DFT results

Formula, Space group, System, experiment, Method, Elastic shear modulus [GPa], Elastic modulus (E) [GPa]
orthorhombic CaMnO3, -, -, -, r²SCAN+U, 114, 287
titanium gallium nitride (Ti3Ga2N), "P4132, no. 213", -, -, DFT (r2SCAN), 108, 268
cerium thorium silicide (CeThSi4), "I-4m2, no. 119", -, -, DFT (r2SCAN), 40, 105
zirconium nickel silicide (Zr3Ni4Si4), "Immm, no. 71", -, -, DFT (r2SCAN), 117, 289
praseodymium cobalt antimonide (PrCoSb2), "P4/nmm, no. 129", -, -, DFT (r2SCAN), 40, 102
C2H5N3S2, "P21, no. 4", -, -, r²SCAN+rVV10, 7, 19
CdIn4Sb4S, "R3m, no. 160", -, -, r²SCAN+rVV10, 21, 55
samarium chromium boride (SmCrB4), "Pbam, no. 55", -, -, DFT (r2SCAN), 201, 450
ullmannite-type BiIrS, -, -, -, DFT (r2SCAN), 82, 205
intermetallic TiTcSn4, "I4/mcm, no. 140", -, -, DFT (r2SCAN), 73, 177
rutile SnO2, -, without spin polarization, "SnO2 (P42/mnm): shear modulus = 101.8 GPa (single crystal, average of measured elastic constants), Young's modulus = 263 GPa (298 K)", DFT (r2SCAN), 97.8, 253
intermetallic HfZr7, "P-6m2, no. 187", -, -, DFT (r2SCAN), 44, 114
intermetallic Ba2Tl3Sn, "Cm, no. 8", -, -, DFT (r2SCAN), 13, 34
Cd2Sn2AsP3, "C2, no. 5", -, -, DFT (r2SCAN), 30, 78
yttrium gallium oxide (Y4Ga4O11), "P1, no. 1", -, -, DFT (r2SCAN), 73, 185
CuMgGaSe3, Cm, -, -, r²SCAN+rVV10, 23, 62